Calculated properties

Compound, Symmetry, Case, Theory, Remark, Result, observed
(10-11)-oriented hcp copper surface, P63/mmc, thickness t = 7.9 Å, GGA-PBEsol, -, DOS within ~0.2 eV of EF 0.325 states/eV per atom, -
Ti3MoSi2C6, C2, -, r²SCAN, "doubtful: the average over energy may be far from the value at the Fermi level itself, and can even change the other way", DOS within ~0.4 eV of EF 0.434 states/eV per atom, -
Au9HgSn2, C2, "(100) surface, 8.8 Å film", GGA-PBE, -, work function Φ 4.48 eV, -
Fe9Co7, Pm-3m, -, GGA-PBEsol, -, DOS within ~0.4 eV of EF 0.692 states/eV per atom; spin polarization around the Fermi energy -44.71 %; maximum local spin moment 2.675 μ_B, -
In3Al4P3As4, R3m, "Ge_P defect (site 3 of 3), substituted fraction x = 1/12", GGA-PBEsol, doubtful, energy of substitution 1.52 eV, -
pyrite-type palladium disulfide, -, "Cl_S defect, substituted fraction x = 1/16", GGA-PBE, -, energy of substitution 0.48 eV, -
zinc-blende beryllium telluride, -, "Se_Te defect, substituted fraction x = 1/16", r²SCAN, -, energy of substitution -0.72 eV, -
rock-salt TiN, Fm-3m, -, revPBE, doubtful: it includes the strain energy of another functional's geometry, formation energy from the elements -1.53 eV/atom, "formation enthalpy -336 kJ/mol (NaCl type, 298 K)"
(0001)-oriented rh-indium oxide surface, -, thickness t = 9.7 Å, LAK, -, electron affinity 4.52 eV, In2O3 (Ia-3): electron affinity 4.5 eV
(11-20)-oriented CoFe surface, P-6m2, thickness t = 4.8 Å, GGA-PBEsol, doubtful, magnetic moment per atom 2.25 μB per atom, -
(110)-oriented thortveitite-type indium disilicate surface, -, thickness t = 10.5 Å, HSE06@PBE, -, electron affinity 4.73 eV, -
La2Sb, I4/mmm, "As_Sb defect, substituted fraction x = 1/10", DFT-LDA, -, DOS within ~0.4 eV of EF 1.124 states/eV per atom, -
Ti2CN, R-3m, "V_N× defect, 28-atom simulation cell", DFT-LDA, -, DOS within ~0.4 eV of EF 0.303 states/eV per atom, -
Pb3CdS4, Pmmm, "Sb substituting for Pb (site 2 of 2), 16.7% Sb", GGA-PBE, -, calculated E_gap (HOMO-LUMO) 0.000 eV, -
(100)-oriented TaNbCN surface, Pmm2, thickness t = 7.8 Å, PET-OMat-S (machine-learned potential), -, surface energy 2.40 J/m², -
(110)-oriented Ti4AgCu surface, P4/mmm, thickness t = 4.1 Å, GGA-PBEsol, -, DOS within ~0.2 eV of EF 1.656 states/eV per atom, -
(001)-oriented Mg2ZnO3 surface, Immm, thickness t = 13.6 Å, GGA-PBEsol, -, valence band maximum below the vacuum level 4.44 eV, -
ordered GeS0.5Se0.25Te0.25, Pm, "sheet, 1-layer slab", DFT-LDA, -, CBM effective mass 0.21 m_e, -
AlB2-type hafnium diboride, -, "O_i× defect, 24-atom simulation cell", r²SCAN, -, DOS within ~0.4 eV of EF 0.129 states/eV per atom, -
AlTaO4 (aluminum tantalate), C2/m, "P_O defect (site 1 of 4), substituted fraction x = 1/24", GGA-PBEsol, -, unit cell dimension a 12.18 Å; lattice constant b 3.959 Å; lattice parameter c 6.404 Å; average bond length at the dopant site (3 nearest neighbors) 2.342 Å; relative change in volume per atom 4.209 %, -
LiAuS, Fddd, -, GGA-PBE, -, unit cell dimension a 9.014 Å; lattice constant b 9.147 Å; lattice parameter c 11.30 Å, "a = 8.925, b = 8.969, c = 11.206 Å (153 K, diffraction, on the paper's own axes)"
(100)-oriented IrSbS surface, Pmn21, thickness t = 5.8 Å, GGA-PBE, -, work function Φ 4.96 eV, -
Au4Ag, -, "(001) film, about 7 Å thick ({110} on the underlying cubic axes), with Li for the outermost Au", GGA-PBE, -, work function Φ 2.90 eV, -
(010)-oriented ordered W0.5Mo0.5 surface, Cmmm, thickness t = 6.7 Å, GGA-PBE, -, mean nearest-neighbour (NN) spacing 2.689 Å; vertical distance between the film's topmost and bottommost nuclei 4.348 Å; smallest interatomic separation 2.686 Å, -